DFT results

At the PBE+D3(BJ) level, AlB₅P₆ (space group Amm2, orthorhombic) (at a pressure of 3 GPa) shows a DOS within ~0.4 eV of EF of 0.092 states/eV per atom.
According to mBJ, CdMnSe₂ (space group Pm, monoclinic) (+2% biaxial strain parallel to (100)) has a net magnetization of 0.00 μB per atom.
According to PET-OMAD-S (machine-learned potential), cubic Li3Bi (space group Fm-3m) has a volume of 18.4 Å^3/atom.
At the PET-MAD-S 1.6 (machine-learned potential) level, Ba2SI2 (space group Ibam) (+3% uniaxial strain along [010]) shows a volume of 44.8 Å^3/atom.
At the PBE+D3(BJ) level, InGaSe2 (space group R3m) shows a mh* (harmonic average over directions) of 0.121 m0.
At the DFT (PBE) level, hexagonal lanthanum oxysulphide (+0.75% biaxial strain parallel to (0001)) shows a lattice parameter a of 4.093 Å, a length of lattice vector c of 6.918 Å, a ρ of 5.655 g/cc, a mean nearest-neighbour (NN) spacing of 2.536 Å, a shortest S–X distance (X in the first shell) of 3.058 Å and a longest S bond length in the first coordination shell of 3.058 Å. In the lab, unstrained La2O2S (P-3m1) shows a density of 5730 kg/m³. In the lab, unstrained La2O2S (hexagonal, P-3m1) shows a = 4.045 Å.
According to r2SCAN meta-GGA, Mn₂SO₆ (space group P4₂/mnm, tetragonal) has a net magnetization of 0.00 μB per atom.
At the rev-vdW-DF2 level, WMo₃S₂Te₆ (space group Imm2, orthorhombic) (remark: doubtful) shows a mh* (harmonic average over directions) of 1.905 m0.
At the DFT (PBEsol) level, TaVO5 (space group Pnma) (-3.6% biaxial strain in the (001) plane) shows an E(ε) − E(0) of 22.63 meV per atom and an average of the two in-plane principal stresses (tension taken as positive) of -5.944 GPa.
According to HSE06@PBE, SnGeSi₄O₁₂ (space group C2, monoclinic) (at a pressure of 8 GPa) has a calculated direct gap Eg,dir of 5.851 eV.
According to DFT (PBE), In₄GaAlSb₆ (space group Pm, monoclinic) has an E_f of -0.13 eV atom⁻¹.
At the DFT (PBEsol) level, Sc3InN4 (space group Cmmm) shows an effective mass of electrons of 0.28 m0.
At the RPBE level, wurtzite InN (space group P63mc) shows a volume of 16.3 Å^3/atom. Experiment gives it a volume of 15.39 Å³/atom (diffraction).
According to DFT (PBEsol), InAl₂P₃ (space group Imm2, orthorhombic) has a lowest optical-branch frequency at the BZ center (negative for an imaginary mode) of 86.66 cm^-1, an orientationally averaged electronic relative permittivity εr,∞ of 9.092 and a static refractive index n(0) averaged over directions of 3.015.
According to CHGNet 0.3.0 (machine-learned potential), Cu2O (space group Pn-3m) has a polycrystalline shear modulus in the Voigt-Reuss-Hill approximation of 1.67 GPa, a Hill-averaged Young's modulus of 4.98 GPa, a C11 of 147.2 GPa, a C12 of 137.8 GPa, a C44 of 0.68 GPa and a Poisson's ratio (Hill) of 0.494. Experiment gives Cu2O (Pn-3m) a shear modulus of 10.35 GPa (Cu2O type, Hill average from single-crystal elastic constants, ultrasonic pulse), a Young's modulus of 30.12 GPa, a C11 of 121 GPa (cuprite, simple cubic, quoted earlier experiment), a C12 of 105 GPa (cuprite, simple cubic, quoted earlier experiment), a C44 of 10.9 GPa (cubic) and a Poisson's ratio of 0.454 (single crystal, ultrasonic).
At the SevenNet-0+D3(BJ) (machine-learned potential) level, CdZn₃S₂Se₂ (space group Cmm2, orthorhombic) (+1.6% biaxial strain parallel to (100)) shows an E(ε) − E(0) of 3.707 meV per atom and an average of the two in-plane principal stresses (tension taken as positive) of 1.643 GPa.
At the r2SCAN meta-GGA level, HfTi₂IrSi₄ (space group Pm, monoclinic) (+2.4% biaxial strain parallel to (001)) shows a lattice parameter a of 5.105 Å, a unit-cell parameter b of 3.868 Å, a length of lattice vector c of 6.185 Å, a ρ of 7.873 g/cc, a mean nearest-neighbour (NN) spacing of 2.539 Å and a shortest Hf–X distance (X in the first shell) of 2.662 Å.
According to MACE-MPA-0 (machine-learned potential), KYZr2O6 (space group P4/mmm) (remark: without LO-TO splitting) has a highest phonon wavenumber at q = 0 (without LO–TO splitting) of 802 cm^-1.
According to MACE-MPA-0 (machine-learned potential), CdIn2Se4 (space group P-42m) (+1% biaxial strain in the (001) plane) has an E(ε) − E(0) of 0.761 meV per atom and an average of the two in-plane principal stresses (tension taken as positive) of 0.395 GPa.
At the r2SCAN meta-GGA level, YScInN₃ (space group P3m1, trigonal) (remark: doubtful: it includes the strain energy of another functional's geometry) shows an E_f of -1.36 eV atom⁻¹.
At the DFT-LDA level, indium metal (space group I4̄3d, cubic) (-2% biaxial strain parallel to (001)) (remark: doubtful: the k-mesh, or the interpolation on it, may be too coarse) shows a DOS within ~0.2 eV of EF of 0.516 states/eV per atom.
At the r²SCAN0 level, Mg₂ZnO₃ (space group C2/c, monoclinic) shows a calculated E_gap of 5.45 eV.
According to SCAN, TiCd (space group R3̄m, rhombohedral) (remark: doubtful: it includes the strain energy of another functional's geometry) has an E_f of 0.05 eV atom⁻¹.
At the r²SCAN+rVV10 level, boron nitride (space group Fmm2, orthorhombic) (-1.2% biaxial strain parallel to (010)) shows a calculated direct gap Eg,dir of 5.278 eV. As measured, BN (hexagonal (layered), P63/mmc) has a smallest direct gap of 6.42 eV (film, 300 K, photocurrent excitation spectroscopy).
According to PET-OMAD-S (machine-learned potential), Hg4CdSeTe4 (space group R3m) has a C44 of 10.14 GPa.
According to DFT (PBEsol), NiAs-type AlP (space group P63/mmc) has a lowest optical-branch frequency at the BZ center (negative for an imaginary mode) of 188.3 cm^-1.
At the DFT (PBEsol) level, CsAu₃O₂ (space group P3̄m1, trigonal) shows a mh* (harmonic average over directions) of 0.637 m0.
At the DFT (PBEsol) level, CuNi₂O₄ (space group Fd3̄m, cubic) (+1.6% biaxial strain in (001), no Poisson relaxation) shows a net magnetization of 0.07 μB per atom.
At the DFT (PBE) level, BaCaCr₂O₆ (space group P4/mmm, tetragonal) (-1% biaxial strain parallel to (001)) (remark: not the ground state; doubtful) shows a maximum atom-resolved spin moment of 1.826 μ_B.
According to HSE06@PBE, Sn2CO2 (space group I-4m2) (at 3 GPa) has a calculated direct gap Eg,dir of 1.468 eV.
At the PET-OMat-S+D3(BJ) (machine-learned potential) level, HfZr₂TiO₈ (space group P4̄2m, tetragonal) shows a volume of 10.9 Å^3/atom.
According to DFT (PBEsol), Hf₂ZrTiN₄ (space group P2/m, monoclinic) (-2% biaxial strain parallel to (100)) has a lattice parameter a of 5.516 Å, a unit-cell parameter b of 3.088 Å, a length of lattice vector c of 5.342 Å, a ρ of 10.65 g/cc, a mean nearest-neighbour (NN) spacing of 2.196 Å and a shortest Zr–X distance (X in the first shell) of 2.228 Å.